Computed values

monoclinic Ga2 O4 Sr1 (P2₁/c) was studied in an estimate of Ce³⁺'s light (PBEsol ΔSCF and a learned potential's force constants), where its estimated Stokes shift of Ce³⁺ equals 0.70 eV and its estimated width of each of Ce³⁺'s two emission bands at 300 K equals 335 meV.

Within phonons alone in r2SCAN, at 300 K, delta-Ni₂Al₃ (P3̄m1) is found to have a mean free path of electrons at 300 K in r2SCAN of 31.2 nm.

Within DFT-r2SCAN, rhombohedral Mo2 Ta3 (R3̄m) is found to have a volume of 16.9 Å³/atom.

Within DFT-r2SCAN, hexagonal Co12 Nb2 P7 (P6̄) is found to have a density of 7.86 g/cm³, an energy above competing phases of -18 meV/atom, a cohesive energy of 5.02 eV/atom and a states at Fermi level of 0.37 per eV per atom.

orthorhombic Al2 Mo1 (Cmcm) was studied in DFT-r2SCAN, where its shear modulus equals 109 GPa and its Young's modulus equals 266 GPa.

rocksalt PbS was studied in DFT-r2SCAN, where its density equals 7.45 g/cm³, its energy above competing phases equals -367 meV/atom and its cohesive energy equals 3.55 eV/atom. In experiments on it, the density is 7.57 g/cm³ (295.55 K, synthetic) and the cohesive energy is 570 kJ/mol (heats of formation).

Ga8TaNb7O32 (Cm) was studied in r2SCANh, where its calculated band gap equals 4.97 eV.

FeCo6Al3 (P21/m) was studied in DFT-r2SCAN, where its magnetic moment equals 1.10 μB/atom.

Within r2SCAN+rVV10, the rhombohedral Cu1 P1 Sn1 Te1(101̄4) surface (R3m) is found to have a surface energy of 0.61 J/m2.

Within r2SCAN with spin-orbit coupling, tetragonal ordered GaSb₀.₅P₀.₅ (I4̄2d) is found to have a split-off energy of the valence edge in r2SCAN of 0.401 eV, a spin splitting at the valence edge in r2SCAN of 0.000 meV, a linear coefficient of the valence edge's spin splitting in r2SCAN of 0.18 eV Å, a share of Rashba's pattern in the valence edge's spins in r2SCAN of 0.00 % and a share of the valence edge's spins on one axis in r2SCAN of 50 %.

Within r2SCAN+rVV10, 1T-ZrSe₂ (P3̄m1) is found to have a formation energy of -1.57 eV/atom.

orthorhombic Ga9 Gd3 Ni2 (Immm) was studied in DFT-r2SCAN, where its volume equals 17.6 Å³/atom.

rhombohedral O3 Sn2 (R3̄) was studied in DFT-HSE06, where its calculated band gap equals 3.27 eV.

TiAuAl (P63/mmc) was studied in DFT-r2SCAN, where its largest atomic moment equals 0.82 μB, its magnetisation equals 0.00 T, its size of the spin polarisation at Fermi level equals 0.00 % and its lead of parallel spins over the best other order equals -13 meV per magnetic atom.

ScTiSb (P4/nmm) was studied in DFT-r2SCAN, where its mean energy of a set of vacancies equals 1.84 eV.

The (01-1) surface of TiSn15H64 (P1) was studied in r2SCAN+rVV10, where its surface energy equals 0.08 J/m2.

Within r2SCAN+rVV10, alpha-SnO is found to have a formation energy of -1.25 eV/atom. Experiment gives it a formation enthalpy of -68.4 kcal/mol (single crystal, 298 K).

Within r2SCAN+rVV10, vysotskite (PdS) (P4₂/m) is found to have a volume of 17.2 Å³/atom. As measured, it has a volume of 17.08 Å³/atom (diffraction).

the rhombohedral Al4 Co2 Mn1(011̄2) surface (R3̄m) was studied in DFT-r2SCAN, where its work function equals 4.15 eV.

Within DFT-r2SCAN, Ca4RuN4 (P-1) is found to have a magnetic moment of 0.00 μB/atom.

chalcopyrite AgAlTe₂ (start: r²SCAN) was studied in G0W0@r2SCAN, where its least direct gap by G0W0 from r2SCAN equals 2.31 eV and its excess of the least direct gap over the band gap by G0W0 from r2SCAN equals 0.00 eV. As measured, it has a band gap of 2.27 eV (chalcopyrite, direct).

orthorhombic Ag1 Al1 Na2 P2 (Cmce) was studied in r2SCAN+rVV10, where its calculated band gap equals 1.50 eV.

rhombohedral perovskite BiAlO₃ was studied in the study of doping limits (r2SCAN+rVV10, against HSE06's band edges), where its n-type doping limit below the conduction-band bottom equals 1.12 eV and its p-type doping limit above the valence-band top equals 0.81 eV.

M'-type TbTaO₄ (spin-restricted) was studied in r2SCAN+rVV10, where its formation energy equals -3.63 eV/atom.

A Brᵢ center in tetragonal B1 Mg3 N3 (P4/mmm) was studied in the study of a defect (r2SCAN, against HSE06's band edges, with one trapped carrier's self-interaction removed), where its defect's formation energy in mid-gap, under the growth that favours it equals 5.04 eV and its interstitial's formation energy in mid-gap, from its element equals 2.89 eV.

tetragonal Cu1 In4 Li1 (I422) was studied in DFT-r2SCAN, where its magnetic moment equals 0.00 μB/atom.

Within r2SCAN+rVV10, orthorhombic O4 Pb1 Zr1 (Cmmm) is found to have a density of 7.51 g/cm³, an energy above competing phases of 46 meV/atom and a cohesive energy of 5.78 eV/atom.

Ca8La8MnFe8Sn7O48 (P1) was studied in r2SCAN+U, where its shear modulus equals 82 GPa and its Young's modulus equals 213 GPa.

Within r2SCAN+rVV10, antiperovskite La₃InC is found to have a surface energy of the lowest termination of the easiest face of 0.69 J/m² and a work function of the lowest termination of the easiest face of 2.94 eV.

Within DFT-r2SCAN, orthorhombic O5 V2 (Pnma) is found to have a formation energy of -2.47 eV/atom. In the lab, O5 V2 (orthorhombic, Pmmn) shows a formation enthalpy of -1551 kJ/mol (298 K).

Within DFT-r2SCAN, the orthorhombic C1 Sb1 Ti3(1 3 0) surface (Cmcm) is found to have a surface energy of 1.41 J/m2.

tetragonal Al1 Cd2 Cu1 S4 (I4̄2m) was studied in DFT-HSE06, where its calculated least direct gap equals 2.31 eV, its calculated band gap with spin-orbit coupling equals 2.30 eV, its density equals 4.20 g/cm³ and its energy above competing phases equals 19 meV/atom.